DFT results

compound & space group & method & remark & result & observed \\
\hline
rock-salt LaAs & Fm-3m & the RPA on formation and cohesion (on r2SCAN's orbitals) & from grey As & RPA-calculated E$_{form}$ -1.67 eV per atom & formation enthalpy -73 kcal/mol (NaCl structure) \\
YNiZn4 & P-6m2 & the RPA on formation and cohesion (on r2SCAN's orbitals) & - & RPA-calculated E$_{form}$ -0.35 eV per atom; RPA cohesive energy 2.51 eV per atom & - \\
CaAlO(AsO4) & C2/c & the RPA on formation and cohesion (on r2SCAN's orbitals) & - & RPA-calculated E$_{form}$ -2.67 eV per atom; RPA cohesive energy 5.15 eV per atom & - \\
rhombohedral B$_{3}$PS$_{2}$ & R3m, rhombohedral & the RPA on formation and cohesion (on r2SCAN's orbitals) & - & RPA-calculated E$_{form}$ -0.48 eV per atom; RPA cohesive energy 4.74 eV per atom & - \\
tetragonal lithium mercury oxide LiHgO & I4/mmm, tetragonal & the RPA on formation and cohesion (on r2SCAN's orbitals) & - & RPA-calculated E$_{form}$ -1.19 eV per atom; RPA cohesive energy 2.62 eV per atom & - \\
hexagonal scandium rhodium phosphide ScRhP & P$\bar{6}$2m, hexagonal & the RPA on formation and cohesion (on r2SCAN's orbitals) & - & RPA-calculated E$_{form}$ -1.30 eV per atom; RPA cohesive energy 5.61 eV per atom & - \\
rock-salt CaTe & Fm-3m & the RPA on formation and cohesion (on r2SCAN's orbitals) & - & RPA-calculated E$_{form}$ -1.89 eV per atom; RPA cohesive energy 3.77 eV per atom & formation enthalpy -1.37 eV/atom, cohesive energy 3.43 eV per atom (heats of formation) \\
tetragonal intermetallic Ti$_{2}$W$_{3}$Pt & P4/mmm, tetragonal & the RPA on formation and cohesion (on r2SCAN's orbitals) & from hcp Ti & RPA-calculated E$_{form}$ -0.35 eV per atom & - \\
triclinic B$_{13}$As$_{3}$ & P1, triclinic & the RPA on formation and cohesion (on r2SCAN's orbitals) & - & RPA-calculated E$_{form}$ -0.11 eV per atom; RPA cohesive energy 5.19 eV per atom & - \\
Li3CaCuTe3 & R3m & the RPA on formation and cohesion (on r2SCAN's orbitals) & - & RPA-calculated E$_{form}$ -1.15 eV per atom; RPA cohesive energy 3.12 eV per atom & - \\
cubic vanadium iridium silicide V$_{6}$IrSi & Pm$\bar{3}$, cubic & the RPA on formation and cohesion (on r2SCAN's orbitals) & - & RPA-calculated E$_{form}$ -0.46 eV per atom & - \\
trigonal strontium lanthanum tin telluride SrLa$_{2}$SnTe$_{2}$ & P$\bar{3}$m1, trigonal & the RPA on formation and cohesion (on r2SCAN's orbitals) & from white Sn & RPA-calculated E$_{form}$ -1.54 eV per atom & - \\
rhombohedral calcium magnesium telluride CaMgTe$_{2}$ & R$\bar{3}$m, rhombohedral & the RPA on formation and cohesion (on r2SCAN's orbitals) & - & RPA-calculated E$_{form}$ -1.45 eV per atom; RPA cohesive energy 3.29 eV per atom & - \\
orthorhombic LuB$_{3}$O$_{6}$ & Ibam, orthorhombic & the RPA on formation and cohesion (on r2SCAN's orbitals) & - & RPA-calculated E$_{form}$ -2.95 eV per atom; RPA cohesive energy 6.51 eV per atom & - \\
marcasite-type FeSe2 & Pnnm & the RPA on formation and cohesion (on r2SCAN's orbitals) & - & RPA-calculated E$_{form}$ -0.42 eV per atom; RPA cohesive energy 3.41 eV per atom & formation enthalpy -108.7 kJ/mol (298 K) \\
cristobalite-type boron arsenate & - & the RPA on formation and cohesion (on r2SCAN's orbitals) & - & RPA-calculated E$_{form}$ -1.91 eV per atom; RPA cohesive energy 4.95 eV per atom & - \\
chalcopyrite magnesium silicon arsenide & - & the RPA on formation and cohesion (on r2SCAN's orbitals) & from grey As & RPA-calculated E$_{form}$ -0.41 eV per atom & - \\
alpha-quartz silicon(IV) oxide & P3$_{2}$21, trigonal & the RPA on formation and cohesion (on r2SCAN's orbitals) & - & RPA-calculated E$_{form}$ -3.06 eV per atom; RPA cohesive energy 6.18 eV per atom & formation enthalpy -910.7 kJ/mol (alpha quartz, single crystal, 298.15 K), cohesive energy 1857 kJ/mol, or 6.416 eV per atom (α-quartz, 298 K, atomisation enthalpy at 25 °C) \\
tetragonal strontium antimonide Sr$_{2}$Sb & I4/mmm, tetragonal & the RPA on formation and cohesion (on r2SCAN's orbitals) & - & RPA-calculated E$_{form}$ -1.01 eV per atom; RPA cohesive energy 2.94 eV per atom & - \\
trigonal lithium zinc scandium sulfide LiZn$_{2}$ScS$_{4}$ & P$\bar{3}$m1, trigonal & the RPA on formation and cohesion (on r2SCAN's orbitals) & - & RPA-calculated E$_{form}$ -1.48 eV per atom; RPA cohesive energy 3.79 eV per atom & - \\
pyrite ferrous disulfide & Pa$\bar{3}$, cubic & the RPA on formation and cohesion (on r2SCAN's orbitals) & - & RPA-calculated E$_{form}$ -0.57 eV per atom; RPA cohesive energy 3.80 eV per atom & formation enthalpy -0.6156 eV/atom (pyrite, 298.15 K), cohesive energy 3.92 eV per atom (pyrite) \\
Sc4PdPt & Pmc21 & the RPA on formation and cohesion (on r2SCAN's orbitals) & - & RPA-calculated E$_{form}$ -0.81 eV per atom; RPA cohesive energy 4.96 eV per atom & - \\
CuPN2 & I-42d & the RPA on formation and cohesion (on r2SCAN's orbitals) & - & RPA-calculated E$_{form}$ -0.21 eV per atom; RPA cohesive energy 4.24 eV per atom & - \\
tetragonal vanadium nickel silicide VNi$_{6}$Si & P4/mmm, tetragonal & the RPA on formation and cohesion (on r2SCAN's orbitals) & - & RPA-calculated E$_{form}$ -0.27 eV per atom & - \\
HfZr3O8 & P-1 & the RPA on formation and cohesion (on r2SCAN's orbitals) & from hcp Zr & RPA-calculated E$_{form}$ -3.71 eV per atom & - \\
Y4ScRh6Ge6 & Im-3m & the RPA on formation and cohesion (on r2SCAN's orbitals) & - & RPA-calculated E$_{form}$ -0.99 eV per atom; RPA cohesive energy 5.59 eV per atom & - \\
trigonal AlSi$_{4}$C$_{4}$N & P3m1, trigonal & the RPA on formation and cohesion (on r2SCAN's orbitals) & - & RPA-calculated E$_{form}$ -0.58 eV per atom; RPA cohesive energy 6.00 eV per atom & - \\
LiF & P63/mmc & the RPA on formation and cohesion (on r2SCAN's orbitals) & - & RPA-calculated E$_{form}$ -3.12 eV per atom; RPA cohesive energy 4.20 eV per atom & LiF (Fm-3m): formation enthalpy -616 kJ/mol (298 K), cohesive energy 850 kJ/mol \\
tetragonal aluminum germanide Al$_{2}$Ge & P4/nmm, tetragonal & the RPA on formation and cohesion (on r2SCAN's orbitals) & - & RPA-calculated E$_{form}$ 0.15 eV per atom; RPA cohesive energy 3.28 eV per atom & - \\
orthorhombic phosphoryl nitride & I2$_{1}$2$_{1}$2$_{1}$, orthorhombic & the RPA on formation and cohesion (on r2SCAN's orbitals) & - & RPA-calculated E$_{form}$ -1.15 eV per atom; RPA cohesive energy 4.67 eV per atom & PON (alloy, I-42d): formation enthalpy -371.7 kJ/mol (298 K, high-temperature solution calorimetry in sodium molybdate melt) \\
orthorhombic strontium hafnium titanium oxide Sr$_{4}$HfTiO$_{8}$ & Pbam, orthorhombic & the RPA on formation and cohesion (on r2SCAN's orbitals) & from hcp Ti & RPA-calculated E$_{form}$ -3.30 eV per atom & - \\
rhombohedral ScBe$_{4}$C$_{2}$N & R3m, rhombohedral & the RPA on formation and cohesion (on r2SCAN's orbitals) & - & RPA-calculated E$_{form}$ -0.75 eV per atom; RPA cohesive energy 5.21 eV per atom & - \\